HSE06 hybrid DFT run on orthorhombic Be1 Mg3 S4 (Pmn2_1) finished: V/N = 20.4 Å³/atom
r2SCAN meta-GGA run on HfSn (P213) finished: V/N = 22.5 Å³/atom; vs experiment: volume = 21.88 Å³/atom (diffraction)